Computed values

Ce1 F6 Tl3 (Fm$\bar{3}$m) by HSE06 -> magnetization M 0.10 μ_B/atom
Cr1 N1 O4 (Cmcm) by HSEsol -> magnetization M 0.17 μ_B/atom
cubic LaFeO3 (Pm-3m), at 7.5 GPa by PW91 (remark: doubtful) -> magnetization M 0.53 μ_B/atom [expt.: LaFeO3 (orthorhombic perovskite, Pnma) at ambient pressure: saturation moment per atom = 0.0088 μB (single crystal, in a saturating field, weak ferromagnetic moment of canted antiferromagnet)]
Cs3Rb3CoO4 (P63mc) by r²SCAN -> magnetization M 0.00 μ_B/atom
O6 Ti1 Y3 (P$\bar{6}$2m) by WC -> magnetization M 0.08 μ_B/atom
Mn2 Mo4 O17 Tl1 (P$\bar{3}$m1) by r²SCAN -> magnetization M 0.29 μ_B/atom
RuFeCS (Pmn21) by PBE -> magnetization M 0.17 μ_B/atom
palladium cobaltate (R$\bar{3}$m), on the lattice of CoNiO2 by PBEsol -> magnetization M 0.23 μ_B/atom
Fe2CoNi (R3m) by RPBE -> magnetization M 1.88 μ_B/atom
La2NiSnO6 (P21/c), spins alternating (001) planes by PBEsol+U -> magnetization M 0.00 μ_B/atom
Br3 Cl1 Fe1 Mg1, isolated sheet, +4% uniaxial strain in its plane, at right angles to a shortest lattice vector by PBEsol -> magnetization M 0.67 μ_B/atom
As1 O6 Sr2 V1 (P4/mmm), on the lattice of Sr2SbVO6 by PBEsol -> magnetization M 0.06 μ_B/atom
ilmenite NiTiO3 (R-3), +1.2% uniaxial strain along [1-100] by PBE+U -> magnetization M 0.40 μ_B/atom [expt.: unstrained NiTiO3 (R-3): saturation moment per atom = 0.446 μB (in a saturating field, 1.5 K, pulsed-field magnetisation)]
Cd1 Cu2 O6 Pb3 (P4mm), on the lattice of CdSn3Cu2O6 by LDA -> magnetization M 0.00 μ_B/atom
Ba2 Fe1 In2 O6 (C2/m) by PBE+U -> magnetization M 0.34 μ_B/atom
Al2 Ba2 Fe1 O6 (C2/m) by PBE+U -> magnetization M 0.00 μ_B/atom